Computed values

Task: estimate the RPBE result for Sb (space group Pm-3m).
Answer: volume per atom 30.8 A^3/atom
When it is measured, the volume is 31.55 Å³/atom (diffraction).

Q: What does DFT-PBEsol give for the Mn-Fe compound MnFe (space group P4/mmm, No. 123) (-4.5% biaxial strain in the (100) plane) (remark: doubtful)?
A: The volume per atom is 9.5 A^3/atom.

Task: estimate the PET-OMat-S (machine-learned potential) result for In4NAs3 (space group Amm2).
Answer: volume per atom 25.8 A^3/atom

Q: What does Stillinger-Weber (force field) give for Zn4S3Se (space group P3m1) (-1% biaxial strain in the (0001) plane)?
A: The volume per atom is 20.4 A^3/atom.